Task: estimate the HSE06 result for the (11-20) surface of CaSnN2 (R-3m, no. 166) (t_film = 13.2 Å).
Answer: CBM depth below vacuum 2.90 eV

Task: estimate the rev-vdW-DF2 result for As substituting for Al (next to 1 N) in Al8C3N4 (R-3m) (1 in 24) (remark: doubtful: it includes the strain energy of another functional's geometry).
Answer: substitution energy E_sub 4.02 eV

Task: estimate the PBEsol result for the (010) surface of ordered Sr0.2Ca0.8S (C2/m, no. 12) (t_film = 8.1 Å).
Answer: CBM depth below vacuum 2.22 eV

Q: What does EAM (force field) give for the (110) surface of FeCoAl2 (Fm-3m, no. 225) (t_film = 8.0 Å)?
A: The surface energy σ is 1.20 J/m2.

Q: What does PBEsol give for Cd2SiGeP3As (P1, no. 1) (remark: doubtful)?
A: The conduction-band effective mass is 0.10 m₀.

Q: What does PBEsol give for a substitutional Si impurity at the Mn site (Si_Mn) in L12 MnPt3 (substituted fraction x = 1/8)?
A: The substitution energy E_sub is -0.19 eV.

Task: estimate the r2SCAN result for the (010) surface of Hf2ZrIrAu2Al3 (Amm2, no. 38) (t_film = 17.5 Å).
Answer: mean NN distance 2.624 Å, z_max − z_min of the slab's atomic positions 16.01 Å and min. internuclear distance 2.521 Å

Q: What does GW (G₀W₀@HSE06) give for zinc-blende boron phosphide (F-43m, no. 216)?
A: The median ħω of optical transitions is 7.232 eV.

Q: What does MACE-MPA-0 (machine-learned potential) give for a substitutional Cl impurity at the Se site (Cl_Se) in Zn3SSeTe (Imm2, no. 44) (substituted fraction x = 1/5)?
A: The substitution energy E_sub is 0.10 eV.

Task: estimate the DSH result for a substitutional Lu impurity at the La site (Lu_La) in 3R-LaCuO2 (substituted fraction x = 1/8).
Answer: calculated largest gap near EF 4.695 eV and calculated E_LUMO − E_HOMO 4.695 eV

Task: estimate the r2SCAN+SOC result for a neutral vacancy on the C sublattice (V_C) (site 7 of 7) in Hf3TaNb3C7 (Cm, no. 8) (periodic cell with 42 atoms).
Answer: density of states within about 0.4 eV of the Fermi energy 0.254 states/eV per atom

Q: What does HISS give for the (110) surface of ZrTa3Ga2 (Fmm2) (4.5 Å film) (remark: doubtful: it includes the strain energy of another functional's geometry)?
A: The surface energy σ is 2.30 J/m2.

Q: What does TASK give for Ga2Al3PSb4 (C2, no. 5)?
A: The calculated electronic band gap is 1.12 eV.

Q: What does PBEsol+DMFT give for a substitutional Cr impurity at the Fe site (Cr_Fe) in Fe4PtPd (F-43m, no. 216) (substituted fraction x = 1/16)?
A: The largest local d moment surviving at long times in the paramagnet is 2.088 Bohr magnetons and the maximum instantaneous local moment of a d shell is 2.501 Bohr magnetons.

Task: estimate the HSE06 result for a neutral Li-on-Te antisite (Li_Te) in a sheet of Li2TeI6 (63 atoms per supercell, pure elements as reference) (remark: doubtful: it includes the strain energy of another functional's geometry).
Answer: defect formation energy 1.14 eV

Q: What does rVV10 give for a two-dimensional (2D) nanosheet of Cu2SnCl6 (R3, no. 146) (1 ML)?
A: The conduction-band effective mass is 0.35 m₀.

Q: What does r2SCAN give for SmPdP (P6_3/mmc, no. 194)?
A: The magnetization M is 1.81 Bohr magnetons per atom.

Q: What does r2SCAN give for VMo11 (Immm, no. 71)?
A: The V/N is 15.4 Å³ per atom.

Q: What does r2SCAN give for the (110) surface of PtAu (P4/nmm, no. 129) (t_film = 7.9 Å)?
A: The density of states within about 0.2 eV of the Fermi energy is 0.773 states/eV per atom.

Task: estimate the HSE06 result for the (110) surface of SrLaCoH6 (F-43m, no. 216) (t_film = 5.1 Å) (remark: doubtful).
Answer: ionization potential (IP) 3.04 eV

Q: What does HSE06 give for the (10-10) surface of Ti2RuAl3 (P6_3/mmc, no. 194) (t_film = 13.2 Å)?
A: The calculated electronic band gap is 0.00 eV.

Task: estimate the optPBE-vdW result for V2Mo3 (R-3m).
Answer: density of states within about 0.4 eV of the Fermi energy 0.670 states/eV per atom

Task: estimate the MGGAC result for Au2GaSn2 (Cmc21).
Answer: density of states within about 0.2 eV of the Fermi energy 0.240 states/eV per atom

Task: estimate the r2SCAN+rVV10 result for a substitutional Mn impurity at the Zn site (Mn_Zn) in ZnTe (zinc telluride) (substituted fraction x = 1/16).
Answer: substitution energy E_sub 0.01 eV

Task: estimate the HSE06 result for SrPdTe (I4_1md, no. 109).
Answer: E_f -1.36 eV atom⁻¹

Q: What does PBEsol give for As substituting for Bi (8-fold site) in CuHf2Bi3 (P-4m2) (1 in 12)?
A: The substitution energy E_sub is -0.84 eV.

Task: estimate the r2SCAN result for Cu substituting for Ag in SrCaAgBi (F-43m) (1 in 8).
Answer: unit cell dimension a 7.829 Å, average bond length at the dopant site (8 nearest neighbors) 3.363 Å and atomic volume change ΔΩ/Ω0 -0.499 %

Q: What does r2SCAN give for a substitutional Au impurity at the Mg site (Au_Mg) (site 2 of 2) in β-magnesium molybdate (substituted fraction x = 1/4) (remark: doubtful)?
A: The calculated largest gap near EF is 1.224 eV.
As measured, MgMoO4 (C2/m) has an optical gap of 4.97 eV (the energy at which the edge's Urbach tails converge, from 100 to 500 K, by optical absorption, on a single crystal).

Task: estimate the r2SCAN result for a substitutional Sc impurity at the Zr site (Sc_Zr) in Hf2ZrC2 (R-3m, no. 166) (substituted fraction x = 1/7).
Answer: density of states within about 0.4 eV of the Fermi energy 0.465 states/eV per atom

Q: What does OFR2 give for a substitutional Zr impurity at the La site (Zr_La) in LaCoIn5 (P4/mmm, no. 123) (substituted fraction x = 1/4) (remark: doubtful: it includes the strain energy of another functional's geometry)?
A: The substitution energy E_sub is 1.19 eV.

Task: estimate the LDA result for a neutral Ga-on-P antisite (Ga_P) (site 2 of 3) in In5GaP3As3 (Pm, no. 6) (24 atoms per supercell, pure elements as reference) (remark: doubtful: it includes the strain energy of another functional's geometry).
Answer: defect formation energy 1.65 eV

Q: What does HSE06 give for the (10-10) surface of Mn2ZnC (P63/mmc) (7.3 Å film) (remark: doubtful)?
A: The spin polarization near EF is -12.60 %.